First-principles data

molybdenum hemicarbide (Pbcn, orthorhombic), +0.5% biaxial strain in the (100) plane; MACE-MPA-0 (machine-learned potential); elastic strain energy: 0.760 meV atom⁻¹; average in-plane stress (tensile positive): 1.958 GPa
CaAgBi (P63mc, hexagonal), at 4 GPa; LDA; cell volume per atom: 23.4 Å³ per atom
Pt7Pd (Fm-3m, cubic); LAK; theoretical band gap E_g: 0.00 eV
Sc2IrCo (Fm-3m, cubic); PBEsol; D_calc: 9.117 g/cm^3; average nearest-neighbor distance: 2.722 Å
CaMg2Ru (Cmcm, orthorhombic); SevenNet-l3i5 (machine-learned potential) (remark: without LO-TO splitting); highest optical phonon frequency at Γ: 275 cm⁻¹
Eu2Y4FeCu (Pmc21, orthorhombic); PBE+U; cell volume per atom: 28.9 Å³ per atom
Sc2As2Se3Te3 (Pm, monoclinic), at 4 GPa; PBEsol (remark: doubtful: the gap is so narrow that the bands may be crossed or inverted); theoretical band gap E_g: 0.09 eV
CdMnSe2 (R3m, rhombohedral); r²SCAN (remark: not the ground state); hole conductivity effective mass (directional harmonic mean): 0.253 m_0; maximum local spin moment: 4.455 Bohr magnetons
Pd2Li13 (P-1, triclinic); PET-OMat-S (machine-learned potential); Hill shear modulus: 7.28 GPa; Hill Young's modulus E_H: 19.37 GPa; Poisson's ratio (Voigt–Reuss–Hill average): 0.331; polycrystalline longitudinal sound velocity: 3.833 km s⁻¹; polycrystalline transverse sound velocity: 1.928 km s⁻¹; Θ_D (elastic): 249.7 K
C6H4F8N2O6 (P-1, triclinic), at 1 GPa; HSE06+D3; maximum first-shell H–neighbour separation r_max: 1.091 Å; volume change: -6.794 %
CrCo2Ge Heusler alloy, -4.5% biaxial strain in the (110) plane, other dimensions held; MS2; magnetization M: 1.00 μB/atom
Rb3RhH6 (Fm-3m, cubic); r²SCAN; conduction-band effective mass: 0.55 m_0
FeCuP2O6 (R3, rhombohedral); PET-OMat-S (machine-learned potential); cell volume per atom: 14.9 Å³ per atom
disilicon hexaiodide (R-3, rhombohedral); rev-vdW-DF2 (remark: doubtful: two programs disagree under rev-vdW-DF2); cell volume per atom: 40.6 Å³ per atom [observed: volume 40.90 Å³/atom (173 K, diffraction)]
tantalum monophosphide (Cmcm, orthorhombic); r²SCAN; theoretical band gap E_g: 0.00 eV [observed: TaP (I41md): band gap 0 eV (metallic, no gap)]
CsPtF6 (R-3m, rhombohedral), -2% uniaxial strain along [1-100]; r²SCAN; theoretical band gap E_g: 0.00 eV